Computed values

compound, space group, functional, remark, highest optical phonon frequency at Γ [1/cm], measured
Pd8Ga2Bi, C2/m, SevenNet-0 (machine-learned potential), without LO-TO splitting, 205, -
Al4B2N4AsP, Cm, DFT (PBEsol), without LO-TO splitting, 796, -
InPbBi, Cm, PET-OMAD-S (machine-learned potential), without LO-TO splitting, 98, -
MnNi4, I4/m, DFT (PBEsol), without LO-TO splitting, 264, -
SrCoIn, Pnma, HSE06 hybrid DFT, without LO-TO splitting, 152, -
Al6MoO12, R-3, PBEsol0, without LO-TO splitting, 908, -
Nb15Mn, Cmmm, MACE-MPA-0 (machine-learned potential), without LO-TO splitting, 228, -
Zr3AlO, Cmcm, SevenNet-l3i5 (machine-learned potential), without LO-TO splitting, 430, -
TlHF2, P63/mmc, SevenNet-0 (machine-learned potential), without LO-TO splitting, 1922, -
ZrNiZnSi2, I-4m2, SevenNet-0 (machine-learned potential), without LO-TO splitting, 488, -
Ga2AlAs3, Cm, MACE-MPA-0 (machine-learned potential), without LO-TO splitting, 329, -
Zr2Mo3Ni, R-3m, SevenNet-l3i5 (machine-learned potential), without LO-TO splitting, 266, -
Li2Cd2PSb, R3m, PET-OMat-S (machine-learned potential), without LO-TO splitting, 283, -
Ga2Al2B3N7, R3m, MACE-MPA-0 (machine-learned potential), without LO-TO splitting, 1131, -
Zr2CoRh, Cmmm, MACE-MPA-0 (machine-learned potential), without LO-TO splitting, 206, -
Ti4Si3Ge, P2/m, PET-OMAD-S (machine-learned potential), without LO-TO splitting, 376, -
Ga7P5Sb2, R3m, GFN1-xTB (tight binding), without LO-TO splitting, 337, -
Ta2TiGe, Cmcm, HSE06 hybrid DFT, without LO-TO splitting, 286, -
PuPt, Pm-3m, r2SCAN meta-GGA, doubtful; without LO-TO splitting, 79, -
Nb3TaRu4, P4/mmm, DFT (PBEsol), without LO-TO splitting, 221, -
Ir4NiCu, P3m1, PET-OMat-S (machine-learned potential), without LO-TO splitting, 245, -
Pt6Cu3AlIn2, C2/m, r2SCAN meta-GGA, without LO-TO splitting, 291, -
Cs2PtF6, P-3m1, DFT (PBEsol), without LO-TO splitting, 572, highest zone-centre phonon = 590.7 cm⁻¹ (low-temperature Raman)
LiNbIrAl, F-43m, DFT (PBEsol), without LO-TO splitting, 451, -
LaCoGa6, P4/mmm, PET-OMat-S (machine-learned potential), without LO-TO splitting, 242, -
TaNbAsP, Cm, DFT (PBEsol), without LO-TO splitting, 392, -
Na2NbVS4, P-6m2, r2SCAN meta-GGA, without LO-TO splitting, 429, -
AgZn5, Cmmm, PET-OMAD-S (machine-learned potential), without LO-TO splitting, 198, -
ScNiCr2O6, R3, MACE-MPA-0 (machine-learned potential), not the ground state; without LO-TO splitting, 563, -
SbNO2Cl6, Cmmm, SevenNet-l3i5+D3(BJ) (machine-learned potential), without LO-TO splitting, 2409, -
USb2O6, P-3m1, DFT (PBEsol), without LO-TO splitting, 597, -
MgNbNi2, Fm-3m, DFT (PBEsol), without LO-TO splitting, 325, -